Calculated properties

K2AgSbBr6 (#225); LAK; theoretical E_gap 1.3 eV
Mg3SnSe2Te2 (#47), +1.5% [001] uniaxial strain; PBEsol; theoretical E_gap 0.0 eV
HfZr2SiO8 (#6); PBE0@PBE; theoretical E_gap 5.5 eV
CrVO4 (#31), in the CrNbO4 lattice; AM05; theoretical E_gap 0.0 eV; vs measured: unstrained CrVO4 (phase II): band gap 2.6 eV
NaAg2PS4 (I-42m); PBEsol; theoretical E_gap 1.6 eV
LaLuO3 (P3m1), -0.75% uniaxial strain along [11-20]; LDA; theoretical E_gap 4.0 eV; vs measured: unstrained LaLuO3 (perovskite, Pnma): optical gap 5.6 eV
ScTaO4 (#88), shear strain of +3.38% between the [110] and [001] directions; revTPSS; theoretical E_gap 3.9 eV
K3BrI2 (#164); HSE06; theoretical E_gap 4.5 eV
Tl2PbZnBr6 (P4/mmm), at 1.5 GPa; PBE; theoretical E_gap 0.5 eV
CaPbF4 (R-3m), -2% biaxial strain in the (0001) plane; HSE06@PBE; theoretical E_gap 5.8 eV
FeCo3 (#221); optB88-vdW; theoretical E_gap 0.0 eV
WMoMnB2 (Cmmm), -2.25% biaxial strain in the (001) plane, other dimensions held; PBEsol; theoretical E_gap 0.0 eV
Tl2Al2SO3 (#166); PBE0@PBE; theoretical E_gap 3.2 eV
C, 2D sheet, strained +1.6% along both in-plane axes; GFN1-xTB (tight binding); theoretical E_gap 0.0 eV
Si2GeSn (#8), (001) in-plane biaxial strain of +0.5%; PBEsol; theoretical E_gap 0.0 eV
GaLu3O6 (#8); HSE06@PBE; theoretical E_gap 4.6 eV
In2Ga2AlSb5 (#44), (001) in-plane biaxial strain of -3%; r2SCAN; theoretical E_gap 0.3 eV
MgZnSSe (#156); PBEsol0; theoretical E_gap 3.7 eV
2H-AgGaO2; HSE03; theoretical E_gap 1.7 eV; vs measured: AgGaO2 (β, cristobalite type): band gap 2.18 eV
PbCaSb4O12 (#162), -2% [1-100] uniaxial strain; PBEsol; theoretical E_gap 2.5 eV
wurtzite CdTe, (11-20) in-plane biaxial strain of -2%; r²SCAN+D3(BJ); theoretical E_gap 1.3 eV; vs measured: CdTe (P63mc): band gap 1.47 eV (film, UV-Vis absorption)
BaSrZr2O6 (#123), 6 GPa; GW (G0W0 from PBE); theoretical E_gap 4.8 eV
rutile SnO2 (#136), (110) in-plane biaxial strain of +2%; PBEsol; theoretical E_gap 0.6 eV; vs measured: unstrained SnO2 (P42/mnm): band gap 3.6 eV (bulk)
tetragonal PbTiO3 (#99), (110) in-plane biaxial strain of +1%; HSE06; theoretical E_gap 2.9 eV